{"formula": "orthorhombic hafnium vanadium tantalum carbide (HfV2TaC4)", "sg": "#25", "xc": "PET-OMAD-S (machine-learned potential)", "cell volume per atom [Å³ per atom]": 10.2}
{"formula": "LiSnBr3", "sg": "P21/m", "xc": "DFT-HSE06", "cell volume per atom [Å³ per atom]": 33.3}
{"formula": "monoclinic MgZn3S3Se", "sg": "#8", "xc": "DFT-PBEsol", "cell volume per atom [Å³ per atom]": 20.8}
{"formula": "cubic Al4Sb3As", "sg": "#215", "xc": "PET-OMat-S+D3(BJ) (machine-learned potential)", "cell volume per atom [Å³ per atom]": 27.4}
{"formula": "tetragonal EuY2O4I", "sg": "#123", "xc": "DFT-r2SCAN", "cell volume per atom [Å³ per atom]": 18.4}
{"formula": "2H-TaS2", "sg": "P63/mmc", "case": "+1.5% uniaxial strain along [1-100]", "xc": "r²SCAN+D3(BJ)", "cell volume per atom [Å³ per atom]": 19.4, "experiment": "unstrained TaS2 (P63/mmc): volume 19.18 Å³/atom (diffraction)"}
{"formula": "trigonal strontium scandium hafnium oxide (SrSc2HfO6)", "sg": "#164", "xc": "PET-OMat-S (machine-learned potential)", "cell volume per atom [Å³ per atom]": 13.8}
{"formula": "tetragonal intermetallic MoPt", "sg": "#123", "xc": "vdW-DF2", "cell volume per atom [Å³ per atom]": 16.7}
{"formula": "MoFeCoPb", "sg": "F-43m", "xc": "DFT-r2SCAN", "cell volume per atom [Å³ per atom]": 14.7}
{"formula": "cubic mercury telluride (HgTe)", "sg": "#216", "case": "-3% biaxial strain in the (001) plane", "xc": "DFT (LDA)", "cell volume per atom [Å³ per atom]": 32.9, "experiment": "unstrained HgTe (F-43m): volume 33.85 Å³/atom (diffraction)"}
{"formula": "NiAs-type TiAs", "sg": "P63/mmc", "case": "at 4 GPa", "xc": "DFT-PBEsol", "cell volume per atom [Å³ per atom]": 16.6}
{"formula": "tetragonal intermetallic BaMg2CdGa", "sg": "#107", "xc": "DFT-HSE06", "cell volume per atom [Å³ per atom]": 28.0}
{"formula": "tetragonal intermetallic Hf2MoIn", "sg": "#123", "xc": "DFT-HSE06", "cell volume per atom [Å³ per atom]": 20.1}
{"formula": "tetragonal scandium aluminum nitride (Sc2AlN3)", "sg": "#139", "xc": "MACE-MPA-0 (machine-learned potential)", "cell volume per atom [Å³ per atom]": 10.7}
{"formula": "orthorhombic Ba2Ru4Ge2AsP", "sg": "#38", "xc": "DFT-r2SCAN", "cell volume per atom [Å³ per atom]": 20.9}
{"formula": "VRu2Si", "sg": "Fm-3m", "xc": "DFT (LDA)", "remark": "not the ground state", "cell volume per atom [Å³ per atom]": 12.5}
{"formula": "zircon-type LuVO4", "case": "at 6 GPa", "xc": "PET-OMAD-S (machine-learned potential)", "cell volume per atom [Å³ per atom]": 12.2, "experiment": "LuVO4 (I41/amd) at ambient pressure: volume 12.80 Å³/atom (298 K, diffraction)"}
{"formula": "NaSr2CsCl6", "sg": "R3", "xc": "PET-MAD-S 1.6+D3(BJ) (machine-learned potential)", "cell volume per atom [Å³ per atom]": 32.4}
{"formula": "hexagonal tungsten tantalum carbide (W3Ta2C5)", "sg": "#187", "xc": "r²SCAN-L", "cell volume per atom [Å³ per atom]": 10.9}
{"formula": "tetragonal AgCu2AsTe4", "sg": "#121", "xc": "r²SCAN+D3(BJ)", "cell volume per atom [Å³ per atom]": 27.5}
{"formula": "BaPdAgCd", "sg": "R3m", "xc": "DFT-PBEsol", "cell volume per atom [Å³ per atom]": 25.9}
{"formula": "trigonal As5P3", "sg": "#156", "xc": "optPBE-vdW", "cell volume per atom [Å³ per atom]": 25.3}
{"formula": "Ac3LuO6", "sg": "Cm", "xc": "DFT-r2SCAN", "cell volume per atom [Å³ per atom]": 17.4}
{"formula": "zircon-type BiVO4", "case": "+1.6% biaxial strain in the (001) plane", "xc": "DFT (LDA)", "cell volume per atom [Å³ per atom]": 14.4, "experiment": "unstrained BiVO4 (I41/amd): volume 14.63 Å³/atom (diffraction)"}
{"formula": "tetragonal Ag2GaBO4", "sg": "#82", "case": "+1.5% biaxial strain in the (001) plane", "xc": "N12-SX", "cell volume per atom [Å³ per atom]": 11.4}
{"formula": "Ta2Nb2Pt", "sg": "Cm", "xc": "DFT-PBEsol", "cell volume per atom [Å³ per atom]": 17.0}
{"formula": "Ru2IrAg", "sg": "Pmmm", "xc": "PET-OMAD-S (machine-learned potential)", "cell volume per atom [Å³ per atom]": 14.3}
{"formula": "Mn3PtAs", "sg": "P-4m2", "xc": "DFT (LDA)", "cell volume per atom [Å³ per atom]": 16.2}
{"formula": "CaIrCu", "sg": "Imma", "xc": "DFT-r2SCAN", "cell volume per atom [Å³ per atom]": 17.0}
{"formula": "B19 WIr", "case": "-1.5% biaxial strain in the (010) plane", "xc": "r²SCAN+rVV10", "cell volume per atom [Å³ per atom]": 14.6, "experiment": "unstrained WIr (Pmma): volume 14.78 Å³/atom (diffraction)"}
{"formula": "hexagonal tin magnesium selenide (SnMgSe2)", "sg": "#186", "case": "+0.8% uniaxial strain along [1-100]", "xc": "rVV10", "cell volume per atom [Å³ per atom]": 29.4}
{"formula": "monoclinic Mo2SSe3", "sg": "#12", "xc": "r²SCAN+rVV10", "cell volume per atom [Å³ per atom]": 20.0}